{"compound": "HfZrO4", "space_group": "Pc", "system": "+1% uniaxial strain along [010]", "method": "DFT (r2SCAN)", "calculated E_gap [eV]": 4.40}
{"compound": "monoclinic N₃NbTiV", "space_group": "C2/c", "method": "revTPSS", "remark": "doubtful: it includes the strain energy of another functional's geometry", "relative energy vs. Imm2 ordering [meV per atom]": 8.963}
{"compound": "zinc-blende SiGe", "space_group": "F-43m", "method": "DFT (LDA)", "bulk modulus B [GPa]": 86}
{"compound": "tetragonal O₅WZr", "space_group": "I4mm", "method": "WC", "calculated lowest direct band-gap energy E_dir [eV]": 1.263}
{"compound": "PtCuAl4", "space_group": "Cmmm", "system": "at 6 GPa", "method": "DFT-PBEsol", "density of electronic states g(E) within roughly 0.2 eV on either side of the Fermi level [states/eV per atom]": 0.324}
{"compound": "orthorhombic O₆Pb₂TiZr", "space_group": "Amm2", "method": "DFT-PBEsol", "calculated density [g/cm³]": 8.015, "mean distance to the closest neighbouring atom [Å]": 2.039, "a [Å]": 4.019, "b lattice parameter [Å]": 8.005, "lattice constant c [Å]": 8.365, "average distance from the Zr site to its 6 nearest neighbors [Å]": 2.093}
{"compound": "Y12Co5Bi", "space_group": "Immm", "method": "DFT-PBE", "a [Å]": 9.473, "b lattice parameter [Å]": 9.522, "lattice constant c [Å]": 9.925}
{"compound": "trigonal Cu₂GaInO₄", "space_group": "P3̄m1", "system": "+1% uniaxial strain parallel to [0001]", "method": "DFT-PBEsol", "remark": "without LO-TO splitting", "maximum zone-center phonon frequency (no LO-TO splitting) [cm^-1]": 708}
{"compound": "Ca2MgZn3O6", "space_group": "R3", "system": "-3% biaxial strain in the (0001) plane", "method": "PBE+D3(BJ)", "calculated E_gap [eV]": 1.76}
{"compound": "SnGe", "space_group": "P3m1", "system": "on the lattice of InSn", "method": "DFT-PBEsol", "remark": "doubtful", "density of electronic states g(E) within roughly 0.2 eV on either side of the Fermi level [states/eV per atom]": 0.598, "Fermi velocity averaged over the Fermi surface [10⁵ m/s]": 7.942}
{"compound": "trigonal BInNP", "space_group": "P3m1", "method": "SCAN", "remark": "without LO-TO splitting", "maximum zone-center phonon frequency (no LO-TO splitting) [cm^-1]": 923}
{"compound": "cubic strontium chloride", "system": "biaxial ε∥ = +2%, (001) plane", "method": "DFT-PBE", "static dielectric constant ε0": 9.5, "experiment": "unstrained SrCl2 (fluorite, Fm-3m): static permittivity = 9.2 (298 K)"}
{"compound": "hexagonal AgAsCa", "space_group": "P6̄2m", "method": "PBE+D3(BJ)", "wavenumber of the lowest-lying optical phonon at the Brillouin zone centre (negative if imaginary) [cm^-1]": 80.48}
{"compound": "Ruddlesden–Popper FFeO₃Sr₂", "system": "ferromagnetic order", "method": "DFT-PBEsol", "a [Å]": 3.808, "lattice constant c [Å]": 13.17, "calculated density [g/cm³]": 5.185, "mean distance to the closest neighbouring atom [Å]": 2.159, "experiment": "FFeO3Sr2 (P4/nmm): a = 3.854, c = 13.147 Å (diffraction)"}
{"compound": "trigonal ordered Mg₀.₅Zn₀.₅Se", "space_group": "P3m1", "method": "DFT-PBE", "wavenumber of the lowest-lying optical phonon at the Brillouin zone centre (negative if imaginary) [cm^-1]": 52.75, "mean high-frequency relative permittivity": 5.868, "directionally averaged long-wavelength refractive index": 2.422}
{"compound": "vacancy-ordered double perovskite potassium hexabromoplatinate(IV)", "space_group": "Fm3̄m", "system": "at 2 GPa", "method": "DFT-PBE", "calculated lowest direct band-gap energy E_dir [eV]": 0.827}
{"compound": "orthorhombic O₃PbRuTe", "space_group": "Amm2", "method": "DFT-PBE", "remark": "doubtful: it includes the strain energy of another functional's geometry", "formation energy from the elements [eV per atom]": -0.55}
{"compound": "Li3OCl", "space_group": "Pm-3m", "method": "DFT-PBEsol", "calculated lowest direct band-gap energy E_dir [eV]": 4.747}
{"compound": "alpha-magnesium chloride", "method": "PET-MAD-S 1.6+D3(BJ) (machine-learned potential)", "E − E_1T [meV per atom]": -2.12}
{"compound": "InBP2", "space_group": "P-4m2", "method": "r2SCAN+rVV10", "atomic volume [Å³ per atom]": 17.7}
{"compound": "A-type yttrium oxide", "system": "biaxial ε∥ = +3%, (112̄0) plane", "method": "GW (G0W0 from PBEsol)", "calculated E_gap [eV]": 5.76, "experiment": "unstrained Y2O3 (bixbyite, Ia-3): band gap = 5.5 eV"}
{"compound": "Sn2Si5Ge7", "space_group": "Imm2", "system": "Imm2 order with 48% unlike pairs", "method": "DFT (LDA)", "calculated E_gap [eV]": 0.21}
{"compound": "γ-nickel orthosilicate", "system": "ferromagnetic order", "method": "DFT (LDA)", "remark": "doubtful: it includes the strain energy of another functional's geometry", "formation energy from the elements [eV per atom]": -1.75, "experiment": "Ni2SiO4 (spinel, Fd-3m): formation enthalpy = -328 kcal/mol (298 K)"}
{"compound": "WCrCuAl5", "space_group": "P4/mmm", "method": "DFT-PBEsol", "remark": "doubtful: it includes the strain energy of another functional's geometry", "formation energy from the elements [eV per atom]": -0.12}